Computed values

CoPt2Cu2Al in #42, P = 3 GPa by PBEsol -> D(E) averaged from about 0.2 eV below to about 0.2 eV above EF 0.830 states/eV per atom, spin polarization around the Fermi energy -30.17 %, maximum local spin moment 1.114 Bohr magnetons
HfRu6Sn in #123 by r2SCAN -> D(E) averaged from about 0.2 eV below to about 0.2 eV above EF 1.293 states/eV per atom
hcp Ni in #194, (10-10) biaxial strain, ε = -2% by r2SCAN -> D(E) averaged from about 0.2 eV below to about 0.2 eV above EF 1.736 states/eV per atom, ⟨vF⟩ 2.272 10⁵ m/s, spin polarization around the Fermi energy -83.69 %, maximum local spin moment 0.738 Bohr magnetons, total energy per atom referenced to zero strain 12.36 meV atom⁻¹, avg. in-plane stress (+ = tension) -8.043 GPa; vs measured: unstrained Ni (Fm-3m): ordered moment = 0.62 μB (for Ni, neutron scattering)
Sr2MnReO6 in Fm-3m by r2SCAN (remark: doubtful) -> D(E) averaged from about 0.2 eV below to about 0.2 eV above EF 0.459 states/eV per atom, spin polarization around the Fermi energy -28.99 %, maximum local spin moment 3.858 Bohr magnetons
B11 TiCu, +2.25% shear deformation between [001] and [100] by HSE06 -> D(E) averaged from about 0.2 eV below to about 0.2 eV above EF 0.434 states/eV per atom, ⟨vF⟩ 4.731 10⁵ m/s, total energy per atom referenced to zero strain 1.928 meV atom⁻¹, τ_shear 1.830 GPa
NiAs-type NbS in #194, P = 2.5 GPa by PBEsol -> D(E) averaged from about 0.2 eV below to about 0.2 eV above EF 0.652 states/eV per atom, ⟨vF⟩ 5.269 10⁵ m/s
inverse Heusler Fe2CoSi by r2SCAN -> D(E) averaged from about 0.2 eV below to about 0.2 eV above EF 0.519 states/eV per atom, ⟨vF⟩ 3.848 10⁵ m/s, spin polarization around the Fermi energy -7.36 %, maximum local spin moment 2.825 Bohr magnetons, atomic orbital magnetic moment (most magnetic element) 0.024 Bohr magnetons
Y3GaSe2 in #71 by PBEsol -> D(E) averaged from about 0.2 eV below to about 0.2 eV above EF 0.229 states/eV per atom
MoRu2Ni in #123, +1.6% axial strain along [100] at fixed cross-section by r2SCAN -> D(E) averaged from about 0.2 eV below to about 0.2 eV above EF 0.632 states/eV per atom, ⟨vF⟩ 4.781 10⁵ m/s, total energy per atom referenced to zero strain 4.477 meV atom⁻¹, axial stress under uniaxial loading (tensile positive) 6.977 GPa
Co2PtGa3 in #123, in the unit cell of Ru2PtGa3 by WC -> D(E) averaged from about 0.2 eV below to about 0.2 eV above EF 0.493 states/eV per atom, spin polarization around the Fermi energy 20.29 %, maximum local spin moment 0.675 Bohr magnetons
Ti3Mo5 in #123, (110) biaxial strain, ε = +2.4% by LDA -> D(E) averaged from about 0.2 eV below to about 0.2 eV above EF 1.073 states/eV per atom
Hf5Cd4Al in #123, (001) biaxial strain, ε = +1% by HISS -> D(E) averaged from about 0.2 eV below to about 0.2 eV above EF 0.705 states/eV per atom, avg. in-plane stress (+ = tension) 0.680 GPa
Zr3TaC2N2 in #166, +2% (0001) biaxial strain, out-of-plane dimension fixed by PBEsol -> D(E) averaged from about 0.2 eV below to about 0.2 eV above EF 0.306 states/eV per atom, total energy per atom referenced to zero strain 18.05 meV atom⁻¹, avg. in-plane stress (+ = tension) 11.93 GPa
CoNi2CuSn4 in #156, +3.38% shear deformation between [0001] and [11-20] by LDA -> D(E) averaged from about 0.2 eV below to about 0.2 eV above EF 0.573 states/eV per atom, total energy per atom referenced to zero strain 5.294 meV atom⁻¹, τ_shear 3.050 GPa
MoP2 in #12, uniaxially strained by +1.2% along [001] by OFR2 -> D(E) averaged from about 0.2 eV below to about 0.2 eV above EF 0.232 states/eV per atom
Ru3Ni5 in #65 by r2SCAN -> D(E) averaged from about 0.2 eV below to about 0.2 eV above EF 1.477 states/eV per atom
ordered Sc2P0.5As0.5Bi in #10, (010) biaxial strain, ε = -1% by HSE06 -> D(E) averaged from about 0.2 eV below to about 0.2 eV above EF 0.155 states/eV per atom
Nb2Ir2In in P4/mbm, on the lattice of Nb2Co2In by r2SCAN -> D(E) averaged from about 0.2 eV below to about 0.2 eV above EF 0.538 states/eV per atom
Co3In2 in #164 by TM -> D(E) averaged from about 0.2 eV below to about 0.2 eV above EF 1.091 states/eV per atom, spin polarization around the Fermi energy -55.35 %, maximum local spin moment 1.938 Bohr magnetons
Ta2WGe2 in #127, +3% (001) biaxial strain, out-of-plane dimension fixed by LDA -> D(E) averaged from about 0.2 eV below to about 0.2 eV above EF 0.599 states/eV per atom, total energy per atom referenced to zero strain 43.05 meV atom⁻¹, avg. in-plane stress (+ = tension) 13.62 GPa
MgHf3N4 in I4/mmm by WC -> D(E) averaged from about 0.2 eV below to about 0.2 eV above EF 0.201 states/eV per atom
Mn2FeAs in #216 by mBEEF (remark: doubtful) -> D(E) averaged from about 0.2 eV below to about 0.2 eV above EF 0.394 states/eV per atom, ⟨vF⟩ 3.085 10⁵ m/s, spin polarization around the Fermi energy 98.97 %, maximum local spin moment 3.034 Bohr magnetons
W2MoRh in R-3m by BEEF-vdW -> D(E) averaged from about 0.2 eV below to about 0.2 eV above EF 1.130 states/eV per atom, ⟨vF⟩ 3.807 10⁵ m/s
Sc3BiSe2 in #71 by rSCAN -> D(E) averaged from about 0.2 eV below to about 0.2 eV above EF 0.548 states/eV per atom